Calculated properties

| crystal | space group | case | experimental value | theory | volume [Å³/atom] |
|---|---|---|---|---|---|
| Ba₂SrCu₃O₆ | C2/m | - | - | HSE06 | 15 |
| BaLaMgRuO₆ | F-43m | - | - | r²SCAN | 13 |
| Sr₄ZrRu₃O₁₂ | P2₁/c | - | - | r²SCAN | 13 |
| KOH·5H₂O | P1 | - | - | r2SCAN+rVV10 | 8 |
| BaCd2Sb2 | I4/mmm | - | - | r2SCAN+rVV10 | 31 |
| LaMn₂Be₂ | I4/mmm | - | - | r²SCAN | 17 |
| LaPdSb | P6₃/mmc | without spin polarization | - | PBE | 26 |
| TlOCl | P4/nmm | - | - | r²SCAN | 17 |
| Ba3La2Ti3O12 | R3 | no spin | - | r2SCAN+U | 15 |
| Mn₂OBr₂ | Fddd | - | - | r²SCAN | 20 |
| delafossite AgFeO₂ | R-3m | - | volume = 12.39 Å³/atom (diffraction) | HSE06 | 12 |
| LiAlSe₂ | Pna2₁ | - | - | r²SCAN | 23 |
| CrGeP2 | I-42d | - | - | PBE | 20 |
| Ba₂P₇Br | P2₁/m | - | - | r²SCAN | 26 |
| La₃SbTe₃ | R3c | - | - | r2SCAN+rVV10 | 32 |
| Hg₂TaAsO₆ | P312 | - | - | r²SCAN | 17 |
| Li2Fe5O8 | P1 | - | - | r2SCAN+U | 12 |
| Ba₂CrAmO₆ | Fm-3m | - | - | r2SCAN+U | 14 |
| PbFCl-type EuOCl | P4/nmm | - | volume = 17.54 Å³/atom (diffraction) | r2SCANh | 18 |
| NpOCl4 | I4/m | - | - | r2SCAN+rVV10 | 26 |
| LiI | F-43m | - | LiI (Fm-3m): volume = 27.00 Å³/atom (diffraction) | HSE06 | 44 |
| B3 AlAs | - | - | volume = 22.67 Å³/atom (diffraction) | r²SCAN | 23 |
| PN₃S₂Cl₄ | P1 | - | - | r2SCAN+D4 | 23 |
| PbAlO₃ | R3 | - | - | r²SCAN | 11 |